Simulation summary

Crystal, Space group, Case, Method, Remark, Result, expt.
CaRuGe, P4/nmm, -, r2SCAN meta-GGA, -, D_calc 5.74 g/cc; energy above the convex hull of competing phases -46 meV atom⁻¹; atomization energy per atom 4.69 eV/atom; electronic density of states at the Fermi level N(E_F) 0.33 per eV per atom, -
Pb3ZrTi2O9, Pmm2, -, r2SCAN meta-GGA, -, D_calc 7.76 g/cc; energy above the convex hull of competing phases 22 meV atom⁻¹; atomization energy per atom 5.84 eV/atom, -
Cs₂NH₂, C2, -, r2SCAN+rVV10, -, shear modulus μ 1 GPa; Young's modulus (Y) 3 GPa, -
BaCdO₂, P3₁21, -, r2SCAN meta-GGA, -, E_f -1.99 eV/atom, -
(012) YMoN₂ surface, Pnma, -, r2SCAN meta-GGA, -, E_surf 1.83 J m⁻², -
PtRuP₈F₂₄, Cmm2, -, HSE06+D3, the magnetic order is undecided, highest magnetic moment on any atom 0.69 μ_B; magnetisation μ_0M 0.04 T; min(E_non-FM) − E_FM 0.0 meV per magnetic atom, -
BaLaCuO₂(BO₃), P4bm, -, r2SCAN meta-GGA, -, computed band-gap energy 0.54 eV, -
wurtzite MgTe, P6₃mc, -, HSE06 hybrid DFT, -, computed direct gap E_g^dir 3.36 eV; computed E_g^SOC 3.08 eV, "band gap = 3.49 eV (β, wurtzite, direct)"
KNaO, P4/nmm, -, r2SCAN meta-GGA, -, D_calc 2.67 g/cc; energy above the convex hull of competing phases 2 meV atom⁻¹; atomization energy per atom 2.85 eV/atom, -
NaSr₆O₆(O₂), P2₁/m, -, DFT (PBEsol), -, E_f -2.39 eV/atom, -
La2RuOs3, R-3m, -, r2SCAN meta-GGA, -, E_f -0.07 eV/atom, -
SrTeSe3, P212121, -, r2SCAN+rVV10, -, V/N 27.5 A^3/atom, -
Au₈Ge₇P₉, Pc, -, r2SCAN meta-GGA, -, total magnetic moment per atom 0.00 μB/atom, -
AcMg₃Sb₃, R-3, -, r2SCAN+rVV10, -, bulk modulus B 42 GPa, -
Sr₄SiTeSe, Cc, -, HSE06 hybrid DFT, -, computed band-gap energy 1.52 eV, -
BaO₃, P-42₁m, -, r2SCAN meta-GGA, -, V/N 14.6 A^3/atom, -
NaPtAsS2, P21, -, rev-vdW-DF2, -, energy above the convex hull of competing phases 13 meV atom⁻¹, -
Sn₂O₃, R-3, -, HSE06 hybrid DFT, -, V/N 18.9 A^3/atom, -
MgNi₂Pt₉Zn₄, Pmmm, -, r2SCAN meta-GGA, -, highest magnetic moment on any atom 1.06 μ_B; magnetisation μ_0M 0.00 T; Fermi-level spin polarization magnitude 0.00 %; min(E_non-FM) − E_FM -8 meV per magnetic atom, -
Rb₂CdO₂, I4/mmm, -, HSE06 hybrid DFT, -, computed direct gap E_g^dir 3.03 eV; computed E_g^SOC 3.01 eV, -
Hf₂RuAu, P4/nmm, -, r2SCAN meta-GGA, -, total magnetic moment per atom 0.00 μB/atom, -
BaBiO₂Cl, Cmcm, -, HSE06 hybrid DFT, -, computed band-gap energy 4.34 eV, "band gap = 3.71 eV (powder, UV-vis diffuse reflectance)"
Ti4W8Au3, I4mm, -, r2SCAN meta-GGA, -, E_f -0.18 eV/atom, -
(01-12) Al₂SiO surface, R-3m, -, r2SCAN meta-GGA, -, vacuum work function 4.54 eV, -
CoPt₄, I4/mmm, -, DFT (PBEsol), -, V/N 14.2 A^3/atom, -
SrY₃Si₄, Cmcm, -, r2SCAN+rVV10, -, shear modulus μ 59 GPa; Young's modulus (Y) 142 GPa, -
(112) LiCu₂PSe₄ surface, I-4, -, r2SCAN+rVV10, -, E_surf 0.47 J m⁻², -
Ru3Nb5O16, P-421m, -, r2SCAN meta-GGA, -, computed band-gap energy 0.00 eV, -
Na₂₈Li₄Cu, P4mm, nonmagnetic calculation, r2SCAN meta-GGA, -, E_f 0.05 eV/atom, -
HfSeS, F-43m, -, r2SCAN+rVV10, -, bulk modulus B 48 GPa, -
NaZr₃C₂O₂, R-3m, -, r2SCAN meta-GGA, -, D_calc 5.74 g/cc; atomization energy per atom 6.84 eV/atom; electronic density of states at the Fermi level N(E_F) 0.113 per eV per atom, -
NaLiBe₃O₄, C2/m, -, HSE06 hybrid DFT, -, computed band-gap energy 6.71 eV, -